* ordered Si1.5Ge0.5C [#119]: MACE-MPA-0 (machine-learned potential) (remark: without LO-TO splitting) maximum zone-center phonon frequency (no LO-TO splitting) 685 cm⁻¹
* WRuO4 [Cmmm]: PW91 (remark: without LO-TO splitting) maximum zone-center phonon frequency (no LO-TO splitting) 746 cm⁻¹
* ordered InSe0.5S0.5 [#164]: r2SCAN+D4 (remark: without LO-TO splitting) maximum zone-center phonon frequency (no LO-TO splitting) 279 cm⁻¹
* Sn3GeSi2 [#44]: PET-OMAD-S (machine-learned potential) (remark: without LO-TO splitting) maximum zone-center phonon frequency (no LO-TO splitting) 336 cm⁻¹
* TiNbRu2 [#123]: GGA-PBE (remark: without LO-TO splitting) maximum zone-center phonon frequency (no LO-TO splitting) 289 cm⁻¹
* YSc4N5 [#12]: GGA-PBE (remark: without LO-TO splitting) maximum zone-center phonon frequency (no LO-TO splitting) 600 cm⁻¹
* Ni2Cu3 [#12]: MACE-MPA-0 (machine-learned potential) (remark: without LO-TO splitting) maximum zone-center phonon frequency (no LO-TO splitting) 229 cm⁻¹
* Li4Mg [#12]: MEAM (force field) (remark: without LO-TO splitting) maximum zone-center phonon frequency (no LO-TO splitting) 485 cm⁻¹
* Y2CdZrO6 [#14]: MACE-MPA-0 (machine-learned potential) (remark: without LO-TO splitting) maximum zone-center phonon frequency (no LO-TO splitting) 670 cm⁻¹
* ordered Zr0.5Ti0.5Si [#31]: SevenNet-l3i5 (machine-learned potential) (remark: without LO-TO splitting) maximum zone-center phonon frequency (no LO-TO splitting) 412 cm⁻¹
* W2MoS5Se [#8]: PET-MAD-S 1.6+D3(BJ) (machine-learned potential) (remark: without LO-TO splitting) maximum zone-center phonon frequency (no LO-TO splitting) 424 cm⁻¹
* Hf2Ta3C5 [I4/mmm]: GGA-PBE (remark: without LO-TO splitting) maximum zone-center phonon frequency (no LO-TO splitting) 637 cm⁻¹
* NiPdGe2 [#31]: GGA-PBE (remark: without LO-TO splitting) maximum zone-center phonon frequency (no LO-TO splitting) 256 cm⁻¹
* AgCuBr2 [#160]: GGA-PBE (remark: without LO-TO splitting) maximum zone-center phonon frequency (no LO-TO splitting) 153 cm⁻¹
* HfTiCSi [#31]: SevenNet-0 (machine-learned potential) (remark: doubtful: it relaxed to a cell whose proportions differ from the given one's by over 8%; without LO-TO splitting) maximum zone-center phonon frequency (no LO-TO splitting) 564 cm⁻¹
* In3Al2As2Sb3 [#160]: GGA-PBE (remark: without LO-TO splitting) maximum zone-center phonon frequency (no LO-TO splitting) 319 cm⁻¹
* CoCu [#187]: MEAM (force field) (remark: without LO-TO splitting) maximum zone-center phonon frequency (no LO-TO splitting) 230 cm⁻¹
* BaSeS3 [#11]: PET-OMat-S (machine-learned potential) (remark: without LO-TO splitting) maximum zone-center phonon frequency (no LO-TO splitting) 381 cm⁻¹
* NaBiSSe [#160]: PET-OMat-S (machine-learned potential) (remark: without LO-TO splitting) maximum zone-center phonon frequency (no LO-TO splitting) 218 cm⁻¹
* Al2CTe [#160]: GGA-PBE (remark: without LO-TO splitting) maximum zone-center phonon frequency (no LO-TO splitting) 673 cm⁻¹
* ZnSnO3 [C2/m]: MACE-MPA-0 (machine-learned potential) (remark: without LO-TO splitting) maximum zone-center phonon frequency (no LO-TO splitting) 630 cm⁻¹
* AuAgIn [#216]: GGA-PBEsol (remark: without LO-TO splitting) maximum zone-center phonon frequency (no LO-TO splitting) 143 cm⁻¹
* CdPdO2 [Pmna]: MACE-MPA-0 (machine-learned potential) (remark: without LO-TO splitting) maximum zone-center phonon frequency (no LO-TO splitting) 540 cm⁻¹
* InGaNAs [#156]: GGA-PBE (remark: without LO-TO splitting) maximum zone-center phonon frequency (no LO-TO splitting) 466 cm⁻¹
* In2Ga2AlAs5 [#160]: SevenNet-0 (machine-learned potential) (remark: without LO-TO splitting) maximum zone-center phonon frequency (no LO-TO splitting) 299 cm⁻¹
* AuBiTe4 [#10]: PET-MAD-S 1.6 (machine-learned potential) (remark: without LO-TO splitting) maximum zone-center phonon frequency (no LO-TO splitting) 165 cm⁻¹
* yttrium niobate (YNbO4) [#13]: GGA-PBEsol (remark: without LO-TO splitting) maximum zone-center phonon frequency (no LO-TO splitting) 794 cm⁻¹ [experimental value: YNbO4 (M fergusonite (monoclinic), C2/c): highest zone-centre phonon 815 cm⁻¹ (powder, Raman-active modes only, Raman spectroscopy)]
* NbCoPb [F-43m]: GGA-PBEsol (remark: without LO-TO splitting) maximum zone-center phonon frequency (no LO-TO splitting) 245 cm⁻¹
* CoNiCuAl3 [#38]: EAM (force field) (remark: without LO-TO splitting) maximum zone-center phonon frequency (no LO-TO splitting) 322 cm⁻¹
* In2PSb [R3m]: SevenNet-0 (machine-learned potential) (remark: without LO-TO splitting) maximum zone-center phonon frequency (no LO-TO splitting) 279 cm⁻¹
* Na4MgTe2Cl2 [#139]: PET-OMat-S+D3(BJ) (machine-learned potential) (remark: without LO-TO splitting) maximum zone-center phonon frequency (no LO-TO splitting) 307 cm⁻¹
* Pb4SnSe5 [I4/mmm]: PET-MAD-S 1.6 (machine-learned potential) (remark: without LO-TO splitting) maximum zone-center phonon frequency (no LO-TO splitting) 147 cm⁻¹ [experimental value: Pb0.8Sn0.2Se (alloy, Fm-3m): highest zone-centre phonon 49 cm⁻¹ (film, 300 K, infrared reflectance)]